Simulation summary

Q: What does DFT-r2SCAN give for monoclinic RbTlBr₃ (C2/m)?
A: The cell volume per atom is 34.6 A^3/atom.

Q: What does DFT-r2SCAN give for trigonal EuCd₂P₂ (P-3m1)?
A: The cell volume per atom is 23.1 A^3/atom.

Task: estimate the DFT-HSE06 result for Sr2TiSiN4 (I-4).
Answer: cell volume per atom 14.4 A^3/atom

Task: estimate the r2SCAN+rVV10 result for monoclinic SrSb₂O₄ (C2).
Answer: cell volume per atom 18.0 A^3/atom

Q: What does r2SCAN+U give for rutile-type CoF₂?
A: The cell volume per atom is 11.7 A^3/atom.
Experimentally, CoF2 (P42/mnm) has a volume of 11.68 Å³/atom (293 K, diffraction).

Task: estimate the DFT-r2SCAN result for rhombohedral La₃Rh₂ (R-3).
Answer: cell volume per atom 26.5 A^3/atom

Q: What does DFT-r2SCAN give for Cs2NaTaS4 (P21/m)?
A: The cell volume per atom is 33.1 A^3/atom.

Q: What does DFT-r2SCAN give for zuktamrurite (FeP₂)?
A: The cell volume per atom is 12.6 A^3/atom.

Q: What does DFT-r2SCAN give for orthorhombic LiTlHfSe₃ (Cmcm)?
A: The cell volume per atom is 24.4 A^3/atom.

Q: What does r2SCAN+rVV10 give for monoclinic Cs₃As₁₁ (C2)?
A: The cell volume per atom is 37.0 A^3/atom.
Experimentally, Cs3As11 (C2/c) has a volume of 34.78 Å³/atom (diffraction).

Task: estimate the DFT-r2SCAN result for orthorhombic PbGd₂TiO₆ (Cmc2₁).
Answer: cell volume per atom 15.5 A^3/atom

Q: What does DFT-PBEsol give for Li2Zn3O4 (P-4m2)?
A: The cell volume per atom is 10.5 A^3/atom.

Task: estimate the r2SCAN+rVV10 result for orthorhombic Ca₂PN₃ (Cmce).
Answer: cell volume per atom 12.4 A^3/atom

Task: estimate the DFT-r2SCAN result for cubic Cs₂AgLaF₆ (Fm-3m).
Answer: cell volume per atom 21.3 A^3/atom

Task: estimate the r2SCAN+U result for monoclinic Li₅Al₃V₂O₁₀ (C2/m).
Answer: cell volume per atom 8.3 A^3/atom

Task: estimate the r2SCAN+rVV10 result for triclinic Na₄Ge₂Te₅ (P-1).
Answer: cell volume per atom 30.5 A^3/atom
In experiments on it, the volume is 31.18 Å³/atom (diffraction).

Task: estimate the DFT-r2SCAN result for hexagonal Sr₂CaAl₃Si₃ (P-62m).
Answer: cell volume per atom 24.1 A^3/atom

Task: estimate the r2SCAN+U result for triclinic Ca₅Mn₂O₇ (P-1).
Answer: cell volume per atom 12.9 A^3/atom

Q: What does DFT-r2SCAN give for trigonal K₅Ni₂Sn₇As₆ (P3m1)?
A: The cell volume per atom is 27.9 A^3/atom.

Task: estimate the DFT-r2SCAN result for orthorhombic ReSiB (Pnma).
Answer: cell volume per atom 11.3 A^3/atom

Task: estimate the DFT-r2SCAN result for tetragonal TaMo₂Si₆ (I4/mmm).
Answer: cell volume per atom 13.7 A^3/atom

Q: What does DFT-r2SCAN give for orthorhombic CsAuGa (Cmce)?
A: The cell volume per atom is 37.6 A^3/atom.

Q: What does DFT-PBE give for NaCl-type TmAs?
A: The cell volume per atom is 23.6 A^3/atom.
In the lab, it shows a volume of 23.28 Å³/atom (diffraction).

Q: What does DFT-r2SCAN give for Heusler YPd2Pb (Fm-3m)?
A: The cell volume per atom is 20.0 A^3/atom.
Experimentally, YPd2Pb (Fm-3m) has a volume of 19.46 Å³/atom (diffraction).

Task: estimate the PBE+U result for monoclinic FeSbOF₆ (Cc).
Answer: cell volume per atom 16.0 A^3/atom

Task: estimate the DFT-r2SCAN result for PtSiS (Pc).
Answer: cell volume per atom 16.6 A^3/atom

Q: What does DFT-r2SCAN give for hexagonal VB₂ (nonmagnetic calculation)?
A: The cell volume per atom is 7.8 A^3/atom.
In experiments on VB2 (P6/mmm), the volume is 7.93 Å³/atom (295 K, diffraction).

Task: estimate the r2SCAN+rVV10 result for Cs2AgPdCl5 (P4/mmm).
Answer: cell volume per atom 29.0 A^3/atom

Q: What does DFT-r2SCAN give for K3Fe2S4 (P-1)?
A: The cell volume per atom is 27.5 A^3/atom.

Q: What does DFT-r2SCAN give for tetragonal PbTcO₄ (I4₁/a)?
A: The cell volume per atom is 14.9 A^3/atom.

Q: What does DFT-HSE06 give for monoclinic Na₂CdSe₂ (C2/m)?
A: The cell volume per atom is 26.6 A^3/atom.

Task: estimate the r2SCAN+rVV10 result for orthorhombic NbTcO₄Cl₄ (Amm2).
Answer: cell volume per atom 20.7 A^3/atom